Simulation summary

1. Cu16Mg6Si7 in #225: r2SCAN+rVV10 V/N 13.3 Å³ per atom; vs observed: volume = 13.63 Å³/atom (diffraction)
2. Br3GaS3Se3 in #2: r2SCAN+D4 total magnetic moment per atom 0.00 μ_B/atom